Calculated properties

According to PBEsol0, a neutral S antisite on the Hg site (site 2 of 2) in CdHg$_{3}$S$_{2}$Te$_{2}$ (Amm2) (32-atom cell) has a theoretical widest band gap in the vicinity of the Fermi level of 1.215 eV and a theoretical ε(lowest unoccupied) − ε(highest occupied) of 1.215 eV.

At the HISS level, a substitutional Ta impurity at the Al site in orthorhombic perovskite ScAlO$_{3}$ (1 in 8) shows a theoretical widest band gap in the vicinity of the Fermi level of 4.564 eV, a theoretical ε(lowest unoccupied) − ε(highest occupied) of 2.320 eV and a total spin magnetic moment of the cell of 2 Bohr magnetons.

At the DFT-HSE06 level, Pb7S4Se3 (P1) shows a theoretical widest band gap in the vicinity of the Fermi level of 0.680 eV and a theoretical ε(lowest unoccupied) − ε(highest occupied) of 0.680 eV.

At the LAK level, C40 CrSi$_{2}$ shows a theoretical widest band gap in the vicinity of the Fermi level of 0.745 eV and a theoretical ε(lowest unoccupied) − ε(highest occupied) of 0.745 eV. Measurements on it find a band gap of 0.35 eV (C40, single crystal).

At the DFT-HSE06 level, GaAl$_{2}$P$_{3}$ (Pm) shows a theoretical widest band gap in the vicinity of the Fermi level of 2.284 eV and a theoretical ε(lowest unoccupied) − ε(highest occupied) of 2.284 eV.

According to r²SCANh, a neutral Cd vacancy defect (next to 3 S and 1 Se) in Cd$_{3}$Hg$_{3}$S$_{4}$Se$_{2}$ (P3m1) (36-atom cell) (remark: doubtful: a hybrid seldom loses a moment, so this one has probably kept a false state from its start) has a theoretical widest band gap in the vicinity of the Fermi level of 0.426 eV, a theoretical ε(lowest unoccupied) − ε(highest occupied) of 0.000 eV, a total spin magnetic moment of the cell of 0.000 Bohr magnetons and a highest spin magnetic moment among all atomic sites of 0.108 Bohr magnetons.

At the r²SCAN+rVV10 level, Cs2SnBrI3 (Immm) shows a theoretical widest band gap in the vicinity of the Fermi level of 1.139 eV and a theoretical ε(lowest unoccupied) − ε(highest occupied) of 1.139 eV.

At the DFT-HSE06 level, Co substituting for Cr in Na2ScCrSe4 (P2/m) (1 in 4) (remark: doubtful: the result may owe much to the strain of another method's geometry) shows a theoretical widest band gap in the vicinity of the Fermi level of 0.741 eV and a theoretical ε(lowest unoccupied) − ε(highest occupied) of 0.741 eV.

At the rev-vdW-DF2 level, a substitutional Ag impurity at the Cd site in Pb$_{3}$CdSSe$_{3}$ (P1) (1 in 4) shows a theoretical widest band gap in the vicinity of the Fermi level of 0.700 eV and a theoretical ε(lowest unoccupied) − ε(highest occupied) of 0.000 eV.

At the r²SCAN+D3(BJ)-ATM level, a neutral Nb vacancy defect (6-fold site) in LaLuNb$_{2}$O$_{8}$ (P2) (24-atom cell) shows a theoretical widest band gap in the vicinity of the Fermi level of 1.998 eV and a theoretical ε(lowest unoccupied) − ε(highest occupied) of 0.000 eV.

At the mBJ level, a substitutional Ir impurity at the Si site in SrSiO$_{3}$ (Pm-3m) (25% Ir) shows a theoretical widest band gap in the vicinity of the Fermi level of 2.436 eV and a theoretical ε(lowest unoccupied) − ε(highest occupied) of 0.000 eV.

At the DFT (LDA) level, a neutral Cl interstitial in Rb$_{2}$NaIrCl$_{6}$ (I4/m) (30-atom cell) (remark: doubtful: the moment doesn't fit the electron count, so bands are partly filled on this k-mesh) shows a theoretical widest band gap in the vicinity of the Fermi level of 1.084 eV and a theoretical ε(lowest unoccupied) − ε(highest occupied) of 0.000 eV.

At the DFT-HSE06 level, InNbO$_{4}$ (P2/c) shows a theoretical widest band gap in the vicinity of the Fermi level of 4.837 eV and a theoretical ε(lowest unoccupied) − ε(highest occupied) of 4.837 eV.

According to DD-r²SCANH, WMo3S3Se5 (Pm) has a theoretical widest band gap in the vicinity of the Fermi level of 1.201 eV and a theoretical ε(lowest unoccupied) − ε(highest occupied) of 1.201 eV.

According to DFT-HSE06, a neutral Fr vacancy defect in FrNiBr$_{3}$ (P6$_{3}$/mmc) (30-atom cell) has a theoretical widest band gap in the vicinity of the Fermi level of 3.207 eV, a theoretical ε(lowest unoccupied) − ε(highest occupied) of 0.000 eV, a total spin magnetic moment of the cell of 11 Bohr magnetons and a highest spin magnetic moment among all atomic sites of 1.602 Bohr magnetons.

At the DFT-r2SCAN level, CsAuTe (Pmma) shows a theoretical widest band gap in the vicinity of the Fermi level of 1.467 eV and a theoretical ε(lowest unoccupied) − ε(highest occupied) of 1.467 eV.

According to DFT-HSE06, a substitutional Re impurity at the Cu site in CuBS$_{2}$ (I-42d) (25% Re) has a theoretical widest band gap in the vicinity of the Fermi level of 0.285 eV and a theoretical ε(lowest unoccupied) − ε(highest occupied) of 0.285 eV. In experiments on CuBS2 (I-42d), the optical gap is 3.61 eV (at an unstated temperature, by diffuse reflectance, on a powder).

According to PBEsol+SOC, ZrRhAs (F-43m) has a theoretical widest band gap in the vicinity of the Fermi level of 1.272 eV and a theoretical ε(lowest unoccupied) − ε(highest occupied) of 1.272 eV.

At the DFT-r2SCAN level, Mg$_{7}$ZnO$_{8}$ (Pmmm) shows a theoretical widest band gap in the vicinity of the Fermi level of 4.697 eV and a theoretical ε(lowest unoccupied) − ε(highest occupied) of 4.697 eV.

At the optB88-vdW level, a substitutional F impurity at the C site (2-fold site) in Mg$_{2}$C$_{3}$ (P2$_{1}$/c) (1 in 18) (remark: doubtful) shows a theoretical widest band gap in the vicinity of the Fermi level of 0.484 eV.

At the AM05 level, InGa$_{3}$P$_{4}$ (P-4m2) shows a theoretical widest band gap in the vicinity of the Fermi level of 1.380 eV and a theoretical ε(lowest unoccupied) − ε(highest occupied) of 1.380 eV.

At the DFT-PBEsol level, a neutral K vacancy (site 1 of 2) in K2TiWN4 (I-4) (40-atom cell) (remark: doubtful: the moment doesn't fit the electron count, so bands are partly filled on this k-mesh) shows a theoretical widest band gap in the vicinity of the Fermi level of 1.961 eV and a theoretical ε(lowest unoccupied) − ε(highest occupied) of 0.000 eV.

At the r²SCAN+rVV10 level, a substitutional H impurity at the O site in cubic SrTiO$_{3}$ (Pm-3m) (1 in 24) shows a theoretical widest band gap in the vicinity of the Fermi level of 2.437 eV and a theoretical ε(lowest unoccupied) − ε(highest occupied) of 0.000 eV. Experiment gives undoped SrTiO3 (perovskite, Pm-3m) a band gap of 3.25 eV (ellipsometry).

According to DD-RSH-CAM, a substitutional Se impurity at the S site (next to 1 Ge) in Ag$_{2}$GeS$_{3}$ (Cmc2$_{1}$) (1 in 24) has a theoretical widest band gap in the vicinity of the Fermi level of 2.046 eV and a theoretical ε(lowest unoccupied) − ε(highest occupied) of 2.046 eV. In the lab, undoped Ag2GeS3 (Cmc21) shows a band gap of 1.98 eV (optical absorption edge).